Calculated properties

CaZnSi (P6<sub>3</sub>/mmc) was studied in r2SCAN, from the optical spectrum, where its conduction-electron plasma energy equals 1.56 eV.
zincblende gallium monoarsenide was studied in r2SCAN, on the structure from r2SCAN+rVV10, where its ε<sub>∞</sub> (r2SCAN) equals 11.46. Measurements on it find an electronic permittivity of 10.9 (used at 9-11 um).
CrB-type HfAl (Cmcm) was studied in BEEF-vdW, where its ΔH<sub>f</sub> equals -0.40 eV atom⁻¹. Measurements on it find a formation enthalpy of -79.79 kJ/mol, or -0.4135 eV/atom (direct synthesis calorimetry).
barium tellurite (R3m) was studied in HSE06, where its calculated energy band gap equals 2.85 eV. As measured, BaTeO3 (P21/m) has a band gap of 3.7 eV (powder, diffuse reflectance).
PdAg<sub>2</sub>Au (P4/mmm) was studied in PBE, where its calculated energy band gap equals 0.00 eV.
Within r²SCAN, Cs<sub>3</sub>Sn<sub>2</sub>Br<sub>9</sub> (P3m1) is found to have a ΔH<sub>f</sub> of -1.41 eV atom⁻¹.
Within PBEsol, Hf2TcIr (Fm-3m) is found to have a square-wire resistivity ρ (w = 8 nm, T = 300 K) of 34.5 μΩ·cm.
Hf6OsSb2 (P-62m) was studied in PBEsol, quasi-harmonic to first order, where its direction-averaged linear CTE at 300 K from PBEsol equals 8.9 ppm/°C, its average α<sub>L</sub> (PBEsol, 300–1000 K) equals 9.1 ppm/°C and its PBEsol Grüneisen parameter γ at 300 K equals 1.82.
Within at 0 K, r2SCAN, K<sub>2</sub>Ta<sub>2</sub>WO<sub>9</sub> (P3) is found to have a largest clamped electro-optic coefficient of 16.12 pm/V, a largest clamped electro-optic figure of merit n³r/ε with ε along the field of 3.23 pm/V and a constant-strain EO figure of merit n³r in the most favorable direction of 166.5 pm/V.
LiScPt (F-43m) was studied in PBE, where its calculated energy band gap equals 0.00 eV.
Within r²SCAN, Rb<sub>2</sub>CaSn<sub>3</sub>O<sub>8</sub> (R-3m) is found to have a mean atomic volume of 17.3 Å³/atom.
double perovskite La<sub>2</sub>MgGeO<sub>6</sub> was studied in HSE06, where its calculated energy band gap equals 6.00 eV.
CsLiHfSe<sub>3</sub> (Cmcm) was studied in r2SCAN+rVV10 (remark: without LO-TO splitting), where its highest Γ-point phonon frequency equals 457 cm^-1.
LiScZrAl<sub>3</sub> (R-3m) was studied in r²SCAN (remark: the magnetic order is undecided), where its magnetic moment equals 0.23 μ_B/atom.
layered LiRhO2 (R-3m) (temperature: 300) was studied in Boltzmann equation in r2SCAN, where its average lattice thermal conductivity at 300 K (r2SCAN) equals 6.8 W/m-K, its lattice thermal conductivity along the least conductive direction at 300 K (BTE, r2SCAN) equals 2.92 W/m-K, its r2SCAN Boltzmann-transport lattice thermal conductivity anisotropy (highest/lowest direction) at 300 K equals 3.02, its mean relative phonon linewidth at 300 K (BTE, r2SCAN) equals 5.6 % and its relative coherence contribution to the lattice thermal conductivity at 300 K (BTE, r2SCAN) equals 5 %.
CaCd(SeCN)<sub>4</sub> (P-1) (gap: HSE06, wavelength: 589, thickness: 500) was studied in r2SCAN with independent particles and HSE06's gap, at long wavelengths, where its static refractive index in the independent-particle approximation equals 1.93 and its long-wavelength birefringence in the independent-particle approximation equals 0.539.